DFT results

Bi2CSe in Cm was studied in SevenNet-l3i5 (machine-learned potential) (remark: doubtful: this method may have relaxed the cell to another structure than the given one), where its G_Hill equals 43.27 GPa, its Young's modulus (Voigt–Reuss–Hill average) equals 115.0 GPa, its Hill-averaged Poisson ratio equals 0.329, its aggregate compressional wave velocity V_P equals 4.228 km s⁻¹, its polycrystalline shear wave velocity equals 2.133 km s⁻¹ and its Debye temperature from elastic constants equals 253.3 K. MnFeCo3Ni3 in P4mm was studied in MACE-MPA-0 (machine-learned potential), where its G_Hill equals 84.94 GPa, its Young's modulus (Voigt–Reuss–Hill average) equals 218.9 GPa, its elastic stiffness constant C11 equals 233.3 GPa, its elastic stiffness constant C12 equals 144.0 GPa, its elastic stiffness constant C13 equals 137.4 GPa and its elastic stiffness constant C33 equals 250.8 GPa. Within MACE-MPA-0 (machine-learned potential), Hf3CrC2N2 in P4mm is found to have a G_Hill of 142.6 GPa, a Young's modulus (Voigt–Reuss–Hill average) of 357.4 GPa, an elastic stiffness constant C11 of 451.6 GPa, an elastic stiffness constant C12 of 143.5 GPa, an elastic stiffness constant C13 of 123.9 GPa and an elastic stiffness constant C33 of 488.6 GPa. HfNbCSi in R3m was studied in SevenNet-l3i5 (machine-learned potential), where its G_Hill equals 81.28 GPa, its Young's modulus (Voigt–Reuss–Hill average) equals 210.4 GPa, its elastic stiffness constant C11 equals 279.1 GPa, its elastic stiffness constant C12 equals 99.51 GPa, its elastic stiffness constant C13 equals 129.4 GPa and its elastic stiffness constant C33 equals 260.3 GPa. Within GGA-PBE, In3GaPSb3 in Pmm2 is found to have a G_Hill of 22.18 GPa, a Young's modulus (Voigt–Reuss–Hill average) of 56.66 GPa, a Hill-averaged Poisson ratio of 0.277, a Vickers hardness predicted by an empirical model of 3.349 GPa, an aggregate compressional wave velocity V_P of 3.712 km s⁻¹ and a polycrystalline shear wave velocity of 2.061 km s⁻¹. Ti2PtNiSi4 in Pm was studied in PET-OMat-S (machine-learned potential), where its G_Hill equals 64.50 GPa and its Young's modulus (Voigt–Reuss–Hill average) equals 167.0 GPa. Within PET-OMAD-S (machine-learned potential), Zn5S3SeTe in C222 is found to have a G_Hill of 29.80 GPa, a Young's modulus (Voigt–Reuss–Hill average) of 77.80 GPa, a highest Gamma-point phonon wavenumber of the calculated cell of 312.4 cm⁻¹ and an E − E(Imm2 ordering) of -1.254 meV/atom. Within PET-OMat-S (machine-learned potential), LaZrGa2Pb2 in Amm2 is found to have a G_Hill of 29.66 GPa and a Young's modulus (Voigt–Reuss–Hill average) of 74.98 GPa. Within SevenNet-0 (machine-learned potential), Gd2Au2GaAs in P-6m2 is found to have a G_Hill of 19.43 GPa, a Young's modulus (Voigt–Reuss–Hill average) of 54.41 GPa, an elastic stiffness constant C11 of 155.9 GPa, an elastic stiffness constant C12 of 123.0 GPa, an elastic stiffness constant C13 of 68.20 GPa and an elastic stiffness constant C33 of 82.79 GPa. ScSbSe2Te in R3m was studied in PET-OMat-S+D3(BJ) (machine-learned potential), where its G_Hill equals 28.92 GPa, its Young's modulus (Voigt–Reuss–Hill average) equals 71.55 GPa, its elastic stiffness constant C11 equals 84.22 GPa, its elastic stiffness constant C12 equals 23.64 GPa, its elastic stiffness constant C13 equals 28.82 GPa and its elastic stiffness constant C33 equals 77.40 GPa. niobium phosphide in I41md was studied in GGA-PBEsol, where its G_Hill equals 110.6 GPa, its Young's modulus (Voigt–Reuss–Hill average) equals 280.6 GPa, its elastic stiffness constant C11 equals 347.6 GPa, its elastic stiffness constant C12 equals 173.7 GPa, its elastic stiffness constant C13 equals 130.7 GPa and its elastic stiffness constant C33 equals 278.1 GPa. When NbP (I41md) is measured, the C11 is 350 GPa (tetragonal non-centrosymmetric, single crystal, 77 K, ultrasound pulse-echo) and the C33 is 280 GPa (tetragonal, 1.8 K, ultrasound pulse-echo with density). Within GGA-PBEsol, ordered Sc0.75In0.25N in Cmmm is found to have a G_Hill of 136.6 GPa, a Young's modulus (Voigt–Reuss–Hill average) of 335.2 GPa, a Hill-averaged Poisson ratio of 0.227, an aggregate compressional wave velocity V_P of 8.388 km s⁻¹ and a polycrystalline shear wave velocity of 4.986 km s⁻¹. Within GGA-PBE, PbAl2HfO6 in P4/mmm is found to have a G_Hill of 118.9 GPa, a Young's modulus (Voigt–Reuss–Hill average) of 296.1 GPa, an elastic stiffness constant C11 of 331.8 GPa, an elastic stiffness constant C12 of 153.8 GPa and an elastic stiffness constant C13 of 114.8 GPa. CuIO3 in P63 was studied in MACE-MPA-0 (machine-learned potential) (remark: doubtful: it relaxed to a cell whose proportions differ from the given one's by over 8%), where its G_Hill equals 8.61 GPa, its Young's modulus (Voigt–Reuss–Hill average) equals 23.32 GPa, its elastic stiffness constant C11 equals 48.87 GPa, its elastic stiffness constant C12 equals 31.61 GPa, its elastic stiffness constant C13 equals 19.68 GPa and its elastic stiffness constant C33 equals 24.97 GPa. Within MACE-MPA-0 (machine-learned potential), CdZnAl4O8 in F-43m is found to have a G_Hill of 75.28 GPa, a Young's modulus (Voigt–Reuss–Hill average) of 197.5 GPa, an elastic stiffness constant C11 of 231.1 GPa, an elastic stiffness constant C12 of 146.6 GPa, an elastic stiffness constant C44 of 110.8 GPa and a Hill-averaged Poisson ratio of 0.312. Within GGA-PBE, ordered Si0.5Ge0.5 in P-6m2 is found to have a G_Hill of 55.04 GPa, a Young's modulus (Voigt–Reuss–Hill average) of 132.3 GPa, an elastic stiffness constant C11 of 157.3 GPa, an elastic stiffness constant C12 of 39.06 GPa and an elastic stiffness constant C13 of 23.84 GPa.